Computed values

r²SCAN gives a neutral Cu interstitial in BeCdZn2S4 in R3m (supercell of 32 atoms) (remark: doubtful) a net spin magnetization integrated over the cell of 0.259 μ_B and a max. atomic spin moment ms of 0.025 μ_B.
PBEsol predicts that Sr3Ga8 in C2/m has a D(E) averaged from about 0.4 eV below to about 0.4 eV above EF of 0.389 states/eV per atom.
r²SCAN predicts that a neutral Al vacancy in Cu2InAlO4 in C2/m (32-atom cell) has a net spin magnetization integrated over the cell of 3 μ_B and a max. atomic spin moment ms of 0.311 μ_B.
SOGGA11-X gives In2Ga3AlN6 in R3 a computed largest spacing between adjacent energy levels near the Fermi level of 4.362 eV and a computed HOMO-LUMO energy gap ΔEHL of 4.362 eV.
PBEsol gives AgZn2GaO4 in I-42m (remark: without LO-TO splitting) a highest Γ-point phonon frequency of 627 cm^-1.
PBEsol predicts that scandium aluminate in P21/m has a V/N of 11.8 A^3/atom. Experiment gives ScAlO3 (Pnma) a volume of 9.30 Å³/atom (293 K, diffraction).
r²SCAN predicts that Ge replacing Ga in LaRu2Ga3 in P6/mmm (1 out of 18) has a D(E) averaged from about 0.4 eV below to about 0.4 eV above EF of 0.751 states/eV per atom.
PBE0 predicts that Te replacing Se in Pb2Cd2S3Se in R-3m (1 out of 4) has a computed largest spacing between adjacent energy levels near the Fermi level of 1.697 eV and a computed HOMO-LUMO energy gap ΔEHL of 1.697 eV.
HSE06 predicts that a neutral Pd vacancy defect in Sr2PtPd3 in R-3m (supercell of 24 atoms) has a D(E) averaged from about 0.4 eV below to about 0.4 eV above EF of 0.275 states/eV per atom.
LDA predicts that Ga replacing Sb in Au3Sb2 in Ibam (1 out of 12) has a D(E) averaged from about 0.4 eV below to about 0.4 eV above EF of 0.399 states/eV per atom.
r²SCAN gives the (10-10) surface of BaY3Ru in P63/mmc (20.2 Å film) a γ_surf of 0.58 J m⁻².
HSE06 predicts that Co substituting for Al in chalcopyrite AgAlSe2 in I-42d (25% Co) (remark: doubtful) has a net spin magnetization integrated over the cell of 2 μ_B.
LDA predicts that the (010) surface of orthorhombic bismuth vanadate (5.9 Å thick film) (remark: doubtful: it includes the strain energy of another functional's geometry) has a γ_surf of 0.44 J m⁻².
DD-RSH-CAM gives Ca2NCl in P63/mmc a computed largest spacing between adjacent energy levels near the Fermi level of 4.628 eV and a computed HOMO-LUMO energy gap ΔEHL of 4.628 eV.
PET-OMat-S (machine-learned potential) predicts that neutral interstitial vanadium in Mo2V2Se7Te in Cm (24-atom supercell, elemental reference states) (remark: doubtful: it includes the strain energy of another functional's geometry) has a formation enthalpy of 0.41 eV.
MACE-MPA-0+D3(BJ) (machine-learned potential) predicts that Rb2TlP in Amm2 has an incompressibility of 22 GPa.
AM05 gives a neutral Zn vacancy defect in Zr3IrRhAuZn3 in P3 (supercell of 27 atoms) a D(E) averaged from about 0.4 eV below to about 0.4 eV above EF of 0.613 states/eV per atom.
PBEsol predicts that the (100) surface of Pt4Ni3Sn in I4/mmm (9.7 Å thick film) has a WF of 5.14 eV.
HSE06 predicts that Li replacing Si in orthorhombic dicobalt silicide (1 out of 8) has a D(E) averaged from about 0.4 eV below to about 0.4 eV above EF of 0.156 states/eV per atom, a spin polarisation in the vicinity of the Fermi level of 37.11 %, a net spin magnetization integrated over the cell of 23 μ_B and a max. atomic spin moment ms of 2.158 μ_B.
HSE06 gives the (100) surface of CaMnAsH in P4/nmm (3.8 Å thick film) a WF of 3.49 eV.
HSEsol gives a neutral Te-on-Sb antisite defect in AuSbTe2 in Cmmm (supercell of 32 atoms) a D(E) averaged from about 0.4 eV below to about 0.4 eV above EF of 0.409 states/eV per atom.
r²SCAN gives the (10-10) surface of InAl2P2As in P63mc (3.5 Å thick film) an electron affinity χ of 3.05 eV.
HSE06 predicts that the (110) surface of B4CO4 in I-4 (4.0 Å thick film) has a valence band maximum below the vacuum level of 8.54 eV.
Stillinger-Weber (force field) gives Cd6Te5Se in Cm an elastic-constant Debye temperature TD of 197.7 K.
r²SCAN gives Yb2NbAsO8 in I-4m2 a directional harmonic mean hole mass ⟨1/mh*⟩⁻¹ of 7.776 m₀, a polycrystalline shear modulus in the Voigt-Reuss-Hill approximation of 56.14 GPa, a polycrystalline Young's modulus (Hill) of 150.1 GPa, a mixing energy relative to YbNbO4 and YbAsO4 in the I41/amd structure of 2.998 meV atom⁻¹, a Hill-averaged Poisson ratio of 0.336 and an aggregate compressional wave velocity VP of 5.823 km/s.
vdW-DF3-opt1 gives Ti2GaC MAX phase a D(E) averaged from about 0.4 eV below to about 0.4 eV above EF of 0.396 states/eV per atom.
HSE06+D3(BJ) gives Sn2ZnO3 in Pmn21 (remark: doubtful: it includes the strain energy of another functional's geometry) a formation energy from the elements of -1.18 eV atom⁻¹.
LDA gives Mn28Co in I-43m (remark: doubtful) a D(E) averaged from about 0.4 eV below to about 0.4 eV above EF of 1.480 states/eV per atom, a spin polarisation in the vicinity of the Fermi level of 9.11 % and a max. atomic spin moment ms of 2.939 μ_B.
PBEsol predicts that Ba2Ag3In6 in P31m has a D(E) averaged from about 0.4 eV below to about 0.4 eV above EF of 0.507 states/eV per atom.
HSE06+D3 gives a sheet of SiSe2 in P-4m2 (1 layer) an electron effective mass m* of 0.24 m₀.
HSE06 predicts that a neutral Zr vacancy (13-fold site) in Zr4AgZn in P4/mmm (24-atom cell) has a D(E) averaged from about 0.4 eV below to about 0.4 eV above EF of 0.599 states/eV per atom.
HSE06 gives Sr4Li3AgTe4F4 in I-42m a mixing energy relative to SrLiTeF and SrAgTeF in the P4/nmm structure of -4.801 meV atom⁻¹.